At the DFT-r2SCAN level, thulium(III) oxide (R-3c) (temperature: 300) shows a lattice thermal conductivity in its best direction at 300 K by the Boltzmann equation in r2SCAN of 15.32 W/(m K), a mean lattice thermal conductivity with one isotope of each element at 300 K by the Boltzmann equation in r2SCAN of 15.01 W/(m K), a share of the heat-carrying phonons' scattering that is by four-phonon collisions at 300 K by the Boltzmann equation in r2SCAN of 3.7 %, a free path beyond which half of the heat is carried at 300 K by the Boltzmann equation in r2SCAN of 136.5 nm, a lattice thermal conductivity along a at 300 K by the Boltzmann equation in r2SCAN of 15.32 W/(m K) and a lattice thermal conductivity along b at 300 K by the Boltzmann equation in r2SCAN of 15.32 W/(m K). Experiment gives Tm2O3 (Ia-3) a thermal conductivity of 9.64 W/(m K) (300 K). According to DFT-r2SCAN, MnCrNbO6 (P312) has a formation energy of -2.46 eV/atom. At the r2SCAN+rVV10 level, Al2Si5C5N2 (R3m) shows a formation energy of -0.68 eV/atom. At the r2SCAN+U+rVV10 level, the (0001) surface of Cu(CO)(BF4) (R3m) shows a surface energy of 0.11 J/m2. According to r2SCAN+rVV10, the (001) surface plane of beta-sulphur trioxide has a surface energy of 0.12 J/m2. According to a constant relaxation time in r2SCAN with spin-orbit coupling, Ca6CuSn2N (Fm-3m) (temperature: 600, doping: 19) has a Seebeck coefficient with 10¹⁹ electrons per cm³ at 600 K from the bands alone of -392 μV/K and a Seebeck coefficient with 10¹⁹ holes per cm³ at 600 K from the bands alone of 556 μV/K. According to r2SCAN+rVV10, Ga4(O2)F10 (C2/m) has a net magnetic moment of 0.00 μB/atom. According to DFT-r2SCAN, MgZnO2 (I4_1/amd) has a calculated least direct gap of 3.93 eV. Experimentally, MgZnO2 (alloy, P63mc) has a band gap of 4.5 eV (film).